Simulation summary

Calculations on Cd3MgS3Se in P3m1 (ε_biax = -1.2% in the (0001) plane) with WC yield an E(ε) − E(0) of 1.952 meV per atom and a mean in-plane stress (negative in compression) of -1.044 GPa. Calculations on Cu3Ti in Pm-3m with PBEsol+DMFT yield a largest screened d-shell local moment in the paramagnetic phase of 0.793 Bohr magnetons, a highest instantaneous on-site magnetic moment of the d electrons of 1.792 Bohr magnetons and a m*/m_band of 1.451. With HSE06, we obtain for L12 Ag3Au a wavenumber of the lowest-lying optical phonon at the Brillouin zone centre (negative if imaginary) of 96.22 1/cm. Calculations on BiSb3S6 in Cm with PET-OMAD-S+D3(BJ) (machine-learned potential) yield a Voigt–Reuss–Hill shear modulus of 16.35 GPa, a Young's modulus E in the Hill approximation of 43.73 GPa and a Poisson's ratio (Voigt–Reuss–Hill average) of 0.338. Calculations on S6Sn2Ti in C2/m with r²SCAN+rVV10 yield a hole effective mass m_h* harmonically averaged over directions of 0.694 m₀. With PBEsol, we obtain for TiSi2-type titanium digermanide a bulk resistivity at room temperature of 13.1 μΩ cm. Experimentally, TiGe2 (Fddd) has a resistivity of 20 μΩ cm. With r²SCAN, we obtain for As3Cs2Mg4Na2Sb in I4mm (ε_biax = -1.2% in the (001) plane) a wavenumber of the lowest-lying optical phonon at the Brillouin zone centre (negative if imaginary) of 51.43 1/cm, an average high-frequency dielectric constant of 6.231 and a static refractive index n(0) averaged over directions of 2.496. Calculations on In4N2PAs in R3m with PBEsol yield an electronic density of states near the Fermi level (within about 0.2 eV) of 0.158 states/eV per atom. Calculations on Ba2BrSb in R-3m with mBEEF yield a mean atomic volume of 43.8 A^3/atom. With r²SCAN, we obtain for BeCdSSe in R3m a hole effective mass m_h* harmonically averaged over directions of 0.410 m₀. With PBEsol, we obtain for Ag3Co4Si4 in I-43m (remark: without LO-TO splitting) a highest optical phonon frequency at Γ of 539 1/cm. Calculations on IORb3 in Pm-3m with N12 yield an effective mass of electrons of 0.30 m₀. Calculations on FePtRhV in Pmmm (under uniaxial strain of -0.5% in the [001] direction) with r²SCAN+rVV10 (remark: doubtful) yield an electronic density of states near the Fermi level (within about 0.2 eV) of 0.499 states/eV per atom, a mean Fermi velocity ⟨v_F⟩ of 3.970 10⁵ m/s, an electron spin polarization in an energy window around E_F of -74.94 % and a maximum atom-resolved spin moment of 3.137 Bohr magnetons. With PET-MAD-S 1.6 (machine-learned potential), we obtain for Mg4S4TeZn in Imm2 a ΔE_f of -1.39 eV atom⁻¹. Calculations on AlHfN4W2 in P3m1 (lattice fixed to that of NbW2AlN4) with mBEEF yield a calculated E_gap of 0.00 eV. With PBEsol, we obtain for Cu2Sb-type MnAlGe in P4/nmm (+1% biaxial strain in the (110) plane) a mean atomic volume of 14.6 A^3/atom. When unstrained MnAlGe (P4/nmm) is measured, the volume is 15.15 Å³/atom (diffraction). Calculations on Au2SSnTe3Zn in Cm with AM05 yield an electronic density of states near the Fermi level (within about 0.2 eV) of 0.165 states/eV per atom. With r²SCAN, we obtain for Rh4Bi4Se3S in R3 a hole effective mass m_h* harmonically averaged over directions of 0.337 m₀, a maximum zone-centre phonon frequency ω_max of the modelled cell of 289.9 1/cm and an enthalpy of mixing ΔH_mix from the P213 end members RhBiSe and RhBiS of 6.261 meV per atom. Calculations on Mg4SSeTe2 in P3m1 with OFR2 yield an effective mass of electrons of 0.24 m₀. With PBEsol+DMFT, we obtain for GeRu2Ta in Fm-3m a largest screened d-shell local moment in the paramagnetic phase of 0.227 Bohr magnetons, a highest instantaneous on-site magnetic moment of the d electrons of 1.476 Bohr magnetons and a m*/m_band of 1.234. Calculations on Pd5Ta in Cmmm (+2.4% biaxial strain parallel to (010), zero out-of-plane strain) with HSE12s+SOC yield a calculated E_gap of 0.00 eV. Calculations on AlZn4 in C2/m with LDA yield an electronic density of states near the Fermi level (within about 0.2 eV) of 0.276 states/eV per atom. Calculations on AuPdTi2 in Fm-3m (lattice fixed to that of Sc2PdAu) with PBEsol+SOC yield a calculated E_gap of 0.00 eV. With PBEsol, we obtain for K2MgGeSe4 in I-42m (+3.6% biaxial strain in the (110) plane, other dimensions held) a wavenumber of the lowest-lying optical phonon at the Brillouin zone centre (negative if imaginary) of 68.22 1/cm, an average high-frequency dielectric constant of 5.220 and a static refractive index n(0) averaged over directions of 2.285.